DFT results

MgSiO3 post-perovskite (Cmcm) by HSE06 → calculated E_gap 7.04 eV [lab value: MgSiO3 (enstatite, Pbca): band gap 8.8 eV (300 K, normal-incidence specular reflectance)]
triclinic ZnBiAsO5 (P-1, triclinic) by HSE06 → calculated E_gap 4.68 eV
trigonal TaW2S4Se2 (P3m1, trigonal), +2.25% biaxial strain in the (0001) plane by rMGGAC → calculated E_gap 0.00 eV
C3H6N2S (P21/c), at 2 GPa by HISS → calculated E_gap 5.31 eV
cubic CuAlF4 (P-43m, cubic), at 6 GPa by B3LYP → calculated E_gap 2.60 eV
rhombohedral CaNiF6 (R-3, rhombohedral), +3.6% biaxial strain in the (11-20) plane by M06-2X → calculated E_gap 8.27 eV
monoclinic Cu2GeTe3 (copper germanium telluride) (Cm, monoclinic) by PBEsol → calculated E_gap 0.00 eV
trigonal SnSiO4 (P312, trigonal), -3% biaxial strain in the (0001) plane by HSE06 → calculated E_gap 3.58 eV
tetragonal YPd2Bi (P4/mmm, tetragonal), P4/mmm order with 33% unlike pairs by LDA → calculated E_gap 0.00 eV
orthorhombic Se (selenium) (Cmme, orthorhombic) by HSE06+D3 → calculated E_gap 1.37 eV [lab value: Se (hexagonal (grey, metallic), P3121): band gap 1.79 eV (300 K)]
monoclinic TaSn2S2Se4 (C2/m, monoclinic) by HSE06 → calculated E_gap 0.00 eV
monoclinic C6HI2N3O6 (C2, monoclinic), at 1.5 GPa by DD-RSH-CAM → calculated E_gap 3.86 eV
ZnSbAs (P3m1) by HSE06 → calculated E_gap 0.00 eV
SbInF6 (R-3), -1.5% biaxial strain in the (0001) plane by HSE06 (remark: doubtful: it relaxed to a cell whose proportions differ from the given one's by over 8%) → calculated E_gap 4.23 eV
orthorhombic CdMnSSe (Pmm2, orthorhombic) by HSE06 → calculated E_gap 1.63 eV
triclinic C22H24S2 (P-1, triclinic) by HSE06+D3 → calculated E_gap 3.54 eV
tetragonal NpBr4 (neptunium tetrabromide) (I41/amd, tetragonal) by HSE06 (remark: doubtful) → calculated E_gap 1.53 eV
trigonal Pd3Sb2S8 (P-3m1, trigonal) by HSE06+D3(BJ) → calculated E_gap 1.86 eV
monoclinic NaLiV2Se3S (C2/m, monoclinic), -1.5% biaxial strain in the (001) plane by evGW0@r2SCAN → calculated E_gap 0.78 eV
NbRu5CoAl5 (I-4m2) by HSE06 → calculated E_gap 0.00 eV
orthorhombic Sn4SSe3 (Cmmm, orthorhombic), on the lattice of Ge4SSe3 by HSE06 → calculated E_gap 0.00 eV [lab value: unstrained Sn4SSe3 (alloy, Pnma): band gap 0.99 eV (77 K)]
orthorhombic KCO2H (Cmcm, orthorhombic) by PBEsol → calculated E_gap 4.17 eV
rhombohedral La4MgIn3 (R-3m, rhombohedral) by HSE06 → calculated E_gap 0.00 eV
orthorhombic C4H4I2ZnN2 (Imma, orthorhombic), at 6 GPa by HSE06+D3(BJ) → calculated E_gap 1.84 eV